DFT results

## CsTlSe (space group C2/m, No. 12)
PET-OMat-S (machine-learned potential) results
lowest zone-center optical phonon frequency (negative if imaginary): 30.97 cm-1

## In6N3PAs2 (space group P31m), at 6 GPa
OFR2 results
electronic density of states near the Fermi level (within about 0.4 eV): 0.137 states/eV per atom

## LaIrAu (space group P-6m2, No. 187)
BLYP results
average volume per atom: 25 Å³ per atom

## K<sub>3</sub>BAsP (space group Cc, No. 9)
DFT-PBEsol results
electron effective mass m*: 0.61 m_e

## MgZrTeO<sub>6</sub> (space group P312, No. 149), under biaxial strain of +3% in the (11-20) plane
DFT-PBEsol results
average volume per atom: 13 Å³ per atom

## MgBeZn<sub>2</sub>Te<sub>4</sub> (space group P3m1, No. 156)
r²SCAN+D3(BJ)-ATM results
directional harmonic mean hole mass ⟨1/m<sub>h</sub>*⟩⁻¹: 0.366 m_e

## Sc2SnTe4 (space group Cmmm)
r²SCAN-L results
formation enthalpy: -0.9 eV atom⁻¹

## Cs<sub>2</sub>KRbSe<sub>2</sub> (space group P-4m2, No. 115)
DFT (r2SCAN) results
Γ-point frequency of the computational cell's topmost phonon branch: 107.5 cm-1

## 2H-MoTe2 (space group P63/mmc), +1% uniaxial strain along [11-20], other dimensions held
M08-HX results
computed bandgap energy: 3.0 eV
measured: unstrained MoTe2 (P63/mmc): band gap 0.94 eV (room-temperature photoluminescence)

## LaRu<sub>2</sub>GeSi (space group I4mm, No. 107), cell parameters taken from LaCo<sub>2</sub>GeSi
vdW-DF3-opt2 results
electronic density of states near the Fermi level (within about 0.2 eV): 0.582 states/eV per atom

## CaF2 (space group Fm-3m), +3% biaxial strain in the (110) plane
DFT (r2SCAN) results
mass density: 3.113 g/cm³
average nearest-neighbor distance: 2.352 Å
min. Ca–1NN distance: 2.352 Å
longest Ca–X distance (X = first-shell neighbor): 2.416 Å
strain component in the direction normal to (110): -2.426 %
measured: unstrained CaF2 (Fm-3m): density 3.19 g/cm³ (single crystal)

## LaWO<sub>4</sub> (space group Cmmm, No. 65)
PET-OMat-S (machine-learned potential) results
remark: without LO-TO splitting
maximum zone-center phonon frequency (no LO-TO splitting): 765 cm-1

## KZnSb (space group P-6m2, No. 187)
DFT (r2SCAN) results
formation enthalpy: -0.5 eV atom⁻¹

## LaCoNiAs<sub>2</sub> (space group I-4m2, No. 119), uniaxially strained by -3% along [001], zero transverse strain
PBEsol+DMFT results
maximum PM-phase persistent d-shell moment: 0.424 Bohr magnetons
largest instantaneous d-electron local moment: 1.405 Bohr magnetons
quasiparticle mass renormalisation: 1.540

## ordered InSe<sub>0.75</sub>S<sub>0.25</sub> (space group R3m, No. 160), -0.5% uniaxial strain parallel to [11-20]
DFT (LDA) results
computed E<sub>g</sub> (direct): 0.361 eV

## BeMg<sub>3</sub>Te<sub>2</sub>S<sub>2</sub> (space group Cm, No. 8)
SevenNet-l3i5 (machine-learned potential) results
Γ-point frequency of the computational cell's topmost phonon branch: 400.2 cm-1
ΔH<sub>mix</sub> relative to BeMg<sub>3</sub>Te<sub>4</sub> (Cm) and BeMg<sub>3</sub>S<sub>4</sub> (Cm): 59.17 meV atom⁻¹

## Ba<sub>3</sub>SrAg<sub>4</sub>S<sub>6</sub> (space group Cm, No. 8)
PET-OMAD-S (machine-learned potential) results
lowest zone-center optical phonon frequency (negative if imaginary): 41.82 cm-1

## Cd<sub>4</sub>SrO<sub>5</sub> (space group I4/m, No. 87)
hybrid DFT (HSE06) results
computed E<sub>g</sub> (direct): 2.273 eV
directional harmonic mean hole mass ⟨1/m<sub>h</sub>*⟩⁻¹: 1.278 m_e

## ordered ZnS<sub>0.75</sub>Se<sub>0.25</sub> (space group P-4m2, No. 115), under 16 GPa
DFT (r2SCAN) results
static ε<sub>r</sub>: 8

## CsNaOsO<sub>4</sub> (space group I-4, No. 82)
DFT (r2SCAN) results
average volume per atom: 23 Å³ per atom

## Mg<sub>2</sub>CdZnSe<sub>3</sub>S (space group Cm, No. 8)
PBEsol+U results
remark: doubtful: it includes the strain energy of another functional's geometry
ΔH<sub>mix</sub> relative to Mg<sub>2</sub>CdZnSe<sub>4</sub> (I-42m) and Mg<sub>2</sub>CdZnS<sub>4</sub> (I-42m): 3.328 meV atom⁻¹

## molybdenum monoarsenide (space group P-6m2, No. 187)
DFT (r2SCAN) results
basal-plane ρ<sub>e</sub>-ph at 300 K: 16.03 μΩ cm
c-axis electron-phonon resistivity at 300 K: 12.07 μΩ cm
electron-phonon coupling constant λ: 0.267
electronic MFP λ<sub>e</sub> (T = 300 K): 9.232 nm

## Ti<sub>2</sub>CdN (space group Cmcm, No. 63), cell parameters taken from Zr<sub>2</sub>CdN
DFT-PBEsol results
remark: without LO-TO splitting
maximum zone-center phonon frequency (no LO-TO splitting): 503 cm-1

## Mn<sub>2</sub>CoIn (space group F-43m, No. 216), under biaxial strain of -1.5% in the (111) plane, other dimensions fixed
DFT (r2SCAN) results
remark: not the ground state
computed bandgap energy: 0.0 eV